{"compound": "wolframite-type NiWO4", "system": "(001) biaxial strain, ε = +2%", "method": "DFT-PBEsol", "remark": "not the ground state", "volume [Å³ per atom]": 11, "experiment": "unstrained NiWO4 (P2/c): volume = 10.65 Å³/atom (diffraction)"}
{"compound": "LaTiGaGe2", "space_group": "I-4m2", "method": "DFT-PBEsol", "remark": "doubtful", "phonon-limited resistivity at 300 K [μΩ cm]": 101}
{"compound": "FrRbAg2Te2", "space_group": "P-3m1", "system": "at 1.5 GPa", "method": "DFT (r2SCAN)", "lowest optical phonon at the zone centre (negative if imaginary) [cm⁻¹]": 40.86}
{"compound": "Mg3PtGa3Ge2", "space_group": "P-62m", "method": "DFT (r2SCAN)", "density of states within about 0.2 eV of the Fermi level [states/eV per atom]": 0.168}
{"compound": "orthorhombic LaScO3", "space_group": "Pnma", "system": "(001) biaxial strain, ε = +0.8%", "method": "SCAN+rVV10", "energy relative to the unstrained cell [meV/atom]": 1.326, "mean in-plane stress, positive in tension [GPa]": 2.259}
{"compound": "Cu2GeS2Se", "space_group": "Imm2", "method": "DFT (r2SCAN)", "density of states within about 0.2 eV of the Fermi level [states/eV per atom]": 0.039}
{"compound": "YIn2ScO6", "space_group": "P1", "method": "DFT (r2SCAN)", "static dielectric constant": 13}
{"compound": "SrTiO3", "space_group": "P21/m", "method": "hybrid DFT (HSE06)", "calculated band gap [eV]": 5.8, "experiment": "SrTiO3 (perovskite): band gap = 3.2 eV (approximate value)"}
{"compound": "Ca4PAsO", "space_group": "I4mm", "method": "DFT (r2SCAN)", "calculated band gap [eV]": 1.6}
{"compound": "SrCd2Si2", "space_group": "I4/mmm", "method": "PBEsol+D3", "density of states within about 0.2 eV of the Fermi level [states/eV per atom]": 0.285}
{"compound": "baddeleyite-type TiO2", "system": "+3% shear, axes [100] and [010]", "method": "DFT (r2SCAN)", "calculated smallest direct gap [eV]": 2.781, "experiment": "unstrained TiO2 (anatase, I41/amd): smallest direct gap = 3.98 eV (experiment quoted from earlier work)"}
{"compound": "SnTaNbS5O", "space_group": "Cm", "method": "DFT (r2SCAN)", "volume [Å³ per atom]": 23}
{"compound": "Y6NiPdAg4", "space_group": "C2/m", "method": "TM", "formation energy [eV per atom]": -0.3}
{"compound": "Ti3C2N", "space_group": "I4/mmm", "method": "DFT-PBEsol", "resistivity times mean free path, ρλ (in the basal plane) [10⁻¹⁶ Ω m²]": 11.66, "resistivity times mean free path, ρλ (along c) [10⁻¹⁶ Ω m²]": 11.46, "Poisson's ratio (Hill average)": 0.203, "longitudinal speed of sound in a polycrystal [km/s]": 10.36, "transverse speed of sound in a polycrystal [km/s]": 6.324, "elastic Debye temperature [K]": 975.5}
{"compound": "CoGe2", "space_group": "Pnnm", "system": "lattice fixed to that of IrGe2", "method": "PBEsol+DMFT", "calculated band gap [eV]": 0.0, "experiment": "unstrained CoGe2 (phase not stated): band gap = 0 eV (metallic, no gap)"}
{"compound": "FrLi3S2", "space_group": "P-3m1", "system": "(10-10) biaxial strain, ε = -2%", "method": "DFT (r2SCAN)", "remark": "without LO-TO splitting", "highest zone-center phonon [cm⁻¹]": 670}